Calculated properties

Compound	Symmetry	System	experiment	Method	Remark	Result
RuAl2	I4/mmm	(001) surface, 16.8 Å film	-	AM05	-	workfunction 2.78 eV
Ti₃Pt₂NiGe₃	#156	(11-20) slab, 4.1 Å film	-	r2SCAN	-	avg. NN distance rNN 2.389 Å; z_max − z_min of the slab's atomic positions 2.374 Å; minimum distance between any two atoms 2.216 Å
MgY₂ZnCd₃	#8	-	-	r2SCAN	-	polycrystalline transverse sound velocity 2.085 km s⁻¹; θD from elastic constants 243.7 K
InBiO₄	#65	-	-	r2SCAN	-	average volume per atom 13.4 A^3/atom
CaCuSn	#129	(100) slab, 11.1 Å film	-	HSE06	-	computed band gap 0.00 eV
orthorhombic perovskite calcium hafnium sulfide	-	(100) slab, 3.5 Å film	-	HSE06	-	CBM depth below vacuum 4.30 eV
orthorhombic calcium titanate	#62	Bi replacing Ti (Bi(Ti)), 1 in 8	CaTiO3 (Pnma): band gap = 3.4 eV (n-type)	HSE06	-	computed maximum bandgap in the neighbourhood of the Fermi energy 1.965 eV; computed HOMO-LUMO gap 0.000 eV
Cs3H2F	Immm	(001) surface, 6.5 Å film	-	HISS+SOC	-	valence band maximum below the vacuum level 3.72 eV
B20 ruthenium monosilicide	-	-	band gap = 0.26 eV (electrical transport)	HSE06	-	computed maximum bandgap in the neighbourhood of the Fermi energy 0.761 eV; computed HOMO-LUMO gap 0.761 eV
HBiSe₂O₆	#9	sheet, 1 layer	-	HSE06+D3	-	vertical height h between the lowest and highest atoms 5.014 Å; unit-cell edge length a 4.688 Å; unit-cell parameter b 4.745 Å
herzenbergite (tin monosulfide)	-	-	band gap = 1.1 eV	r2SCAN0	-	computed maximum bandgap in the neighbourhood of the Fermi energy 2.145 eV; computed HOMO-LUMO gap 2.145 eV
ordered Mg₀.₄Zn₀.₆S	#119	(100) slab, 3.9 Å film	-	HSE06	-	computed direct band gap 4.139 eV
CaMnF₆	#12	(100) slab, 7.8 Å film	-	r2SCAN	-	valence band maximum below the vacuum level 9.19 eV
Y₂Zn₂In	#127	-	-	r2SCAN	-	unit-cell edge length a 7.205 Å; unit cell dimension c 4.368 Å
Sr3Sn5	Cmcm	Ga substituting for Sn (11-fold site), 1 in 20	-	PBEsol	-	substitution energy 0.26 eV
MgCdCuZn3O6	P3	-	-	r2SCAN+D3(BJ)	-	ΔHf -1.54 eV atom⁻¹
Mg₂SiO₄ (magnesium orthosilicate)	#227	Ru replacing Mg (Ru(Mg)), 1 in 8	undoped Mg2SiO4 (forsterite, Pnma): band gap = 8.8 eV (298 K, approximate value)	RS-DDH	-	computed maximum bandgap in the neighbourhood of the Fermi energy 5.321 eV; computed HOMO-LUMO gap 5.321 eV
Li₃YAs₂	#164	(10-10) slab, 10.9 Å film	-	LDA	-	CBM depth below vacuum 3.90 eV
cotunnite-type calcium fluoride	-	Na replacing Ca (Na(Ca)), 1 in 8	-	r2SCAN	-	unit-cell edge length a 5.922 Å; unit-cell parameter b 3.544 Å; unit cell dimension c 7.007 Å; mean distance between the dopant and its 7 nearest neighbours 2.399 Å; volume change per atom -0.118 %
Ti₂IrGe₂	#12	Zn replacing Ge (Zn(Ge)) (4-fold site), 1 in 12	-	r2SCAN	-	unit-cell edge length a 9.637 Å; unit-cell parameter b 3.896 Å; unit cell dimension c 9.439 Å; mean distance between the dopant and its 4 nearest neighbours 2.482 Å; volume change per atom -0.109 %
Rh2Co3Ni	P3m1	(11-20) surface, 6.4 Å film	-	PBEsol	-	avg. NN distance rNN 2.397 Å; z_max − z_min of the slab's atomic positions 5.188 Å; minimum distance between any two atoms 2.319 Å
FeCo₂Ni₂	#107	-	-	PBEsol	-	average volume per atom 10.5 A^3/atom
scheelite-type calcium molybdate	-	Sc replacing Ca (Sc(Ca)), 1 in 8	undoped CaMoO4 (I41/a): band gap = 3.87 eV (powder, optical band gap)	HSE06	-	computed maximum bandgap in the neighbourhood of the Fermi energy 3.969 eV; computed HOMO-LUMO gap 0.000 eV; total spin moment per cell 1 Bohr magnetons; largest local spin magnetic moment μ_spin 0.242 Bohr magnetons
Sr₂AlPbBi₄	#51	-	-	HSE06	-	computed band gap 0.00 eV
BaH5O3Br	P4/nmm	S substituting for Br, 1 in 4	-	r2SCAN+D4	-	computed maximum bandgap in the neighbourhood of the Fermi energy 3.712 eV; computed HOMO-LUMO gap 0.850 eV
Mn₂Pd₁₂BiSb	#139	-	-	PBEsol	-	ΔHf -0.26 eV atom⁻¹
Ba₃Cu₃Si₂	#166	neutral H at an interstitial site (Hᵢ), 32-atom cell	-	r2SCAN+SOC	-	D(E) averaged from about 0.4 eV below to about 0.4 eV above EF 0.366 states/eV per atom
YScCr₂O₈	#119	(100) slab, 6.9 Å film	-	HSE06	-	magnetic moment 0.17 Bohr magnetons per atom
β-ZrSi	Cmcm	Ti substituting for Zr, 1 in 12	-	N12	-	D(E) averaged from about 0.4 eV below to about 0.4 eV above EF 0.358 states/eV per atom
TeAsCl	-	sheet	-	r2SCAN	doubtful	CBM depth below vacuum 5.09 eV
GeO₂ (germanium dioxide)	#12	-	GeO2 (rutile, P42/mnm): band gap = 4.68 eV (10 K, optical absorption)	SCAN+rVV10	-	computed band gap 2.97 eV
CaLu₂Po₄	#10	neutral vacancy on the Po sublattice (V(Po)) (5-fold site), 28-atom cell	-	DD-r2SCANH	-	computed maximum bandgap in the neighbourhood of the Fermi energy 0.928 eV; computed HOMO-LUMO gap 0.928 eV